Computed values

As measured, NaGaH4 (Cmcm) has a volume of 13.32 Å³/atom (diffraction). Calculations on NaGaH4 in I-4 with r²SCAN yield an atomic volume of 13.8 Å^3/atom.

With r²SCAN, we obtain for AgPdO<sub>3</sub> in #204 a net spin moment of 0.00 μB/atom.

With r2SCAN+U, we obtain for CaYCrO<sub>4</sub> in #7 a ΔH<sub>f</sub> of -3.21 eV/atom.

With r²SCAN, we obtain for K<sub>3</sub>Np<sub>4</sub>O<sub>12</sub> in #99 a computed electronic band gap of 0.00 eV.

With GGA-PBE, we obtain for CuAuI<sub>4</sub> in #15 a computed E<sub>g</sub> (direct) of 0.55 eV.

Calculations on Y<sub>6</sub>Fe<sub>14</sub>Co<sub>8</sub>Al in #225 with r²SCAN yield an atomic volume of 15.2 Å^3/atom.

With r²SCAN, we obtain for NiSnF<sub>6</sub> in #148 a maximum local moment m<sub>max</sub> of 1.73 μB, a magnetization of 0.00 T and an energy of the lowest non-ferromagnetic order relative to the ferromagnetic state of -2 meV per magnetic atom.

With r2SCAN+U, we obtain for Ca₂CdWO₆ in P3̄1c, #163 a ΔH<sub>f</sub> of -2.56 eV/atom.

With AFQMC on cohesion (against r2SCAN), we obtain for monoclinic dilithium carbonate a change in cohesive energy on going from DFT to auxiliary-field QMC of -0.01 eV/atom.

With HSE, we obtain for Rb<sub>2</sub>PdF<sub>6</sub> in #225 a computed E<sub>g</sub> (direct) of 4.61 eV.

With r2SCAN+U, we obtain for rubidium metavanadate (RbVO<sub>3</sub>) in #11 (nonmagnetic calculation) a ΔH<sub>f</sub> of -2.38 eV/atom.

Calculations on AlICl6 in P21 with HSE yield a computed E<sub>g</sub> (direct) of 3.46 eV.